Lattice constant a: calculated and measured

### tetragonal GeS2 (I-42d)
| source | value | notes |
|---|---|---|
| experiment | 5.48 Å | diffraction |
| r2SCAN+D3(BJ) | 5.532 Å | calculated |
| PBE+D3(BJ) | 5.431 Å | calculated |
| LDA | 5.35 Å | calculated |
| PBEsol | 5.578 Å | calculated |

### HfCl (R-3m)
| source | value | notes |
|---|---|---|
| experiment | 3.377 Å | ZrCl type |
| experiment | 3.37 Å | Guinier X-ray powder diffraction |
| PBE+D3(BJ) | 3.352 Å | calculated |

### RbAg2SbS4 (P3221)
| source | value | notes |
|---|---|---|
| experiment | 6.63 Å | diffraction |
| PBE0 | 6.703 Å | calculated |
| PBEsol | 6.592 Å | calculated |
| PBE | 6.735 Å | calculated |
| HSE06 | 6.698 Å | calculated |
| r2SCAN | 6.668 Å | calculated |
| r2SCAN+D3 | 6.617 Å | calculated |
| optB86b-vdW | 6.628 Å | calculated |
| LDA | 6.504 Å | calculated |

### spinel Lu2CdSe4
| source | value | notes |
|---|---|---|
| experiment | 11.515 Å | experimental value from ICSD |
| PBEsol | 11.45 Å | calculated |

### L12 TmAl3
| source | value | notes |
|---|---|---|
| experiment | 4.2 Å | Cu3Au type |
| PBEsol | 4.181 Å | calculated |

### high-temperature gamma-Na2Si2O5
| source | value | notes |
|---|---|---|
| experiment | 11.869 Å | diffraction |
| PBEsol | 12.32 Å | calculated |

### La5Sb3 (P63/mcm)
| source | value | notes |
|---|---|---|
| experiment | 9.42 Å | D8_8 |
| PBEsol | 9.446 Å | calculated |
| PBE | 9.563 Å | calculated |
| r2SCAN | 9.581 Å | calculated |

### TbOCl (P4/nmm)
| source | value | notes |
|---|---|---|
| experiment | 3.927 Å | PbFCl type |
| experiment | 3.928 Å | 293 K, powder X-ray diffraction |
| experiment | 3.921 Å | PbFCl type |
| PBEsol | 3.876 Å | calculated |

### CsSn2Br5 (I4/mcm)
| source | value | notes |
|---|---|---|
| experiment | 8.504 Å | powder, 295 K, synchrotron XRD |
| experiment | 8.483 Å | diffraction structure refinement |
| r2SCAN | 8.566 Å | calculated |
| HSE06 | 8.589 Å | calculated |
| PBE | 8.608 Å | calculated |

### spinel CdAl2S4 (Fd-3m)
| source | value | notes |
|---|---|---|
| experiment | 10.24 Å | spinel, metastable high-pressure phase |
| PBE | 10.37 Å | calculated |
| PBEsol | 10.25 Å | calculated |
| LDA | 10.17 Å | calculated |
| r2SCAN | 10.3 Å | calculated |

### PrZnPO (R-3m)
| source | value | notes |
|---|---|---|
| experiment | 3.986 Å | - |
| PBEsol | 3.914 Å | calculated |

### defect chalcopyrite CdAl2S4
| source | value | notes |
|---|---|---|
| experiment | 5.552 Å | CdGa2S4 type |
| experiment | 5.564 Å | defect chalcopyrite, 298 K |
| r2SCAN | 5.595 Å | calculated |
| PBE | 5.634 Å | calculated |
| PBEsol | 5.522 Å | calculated |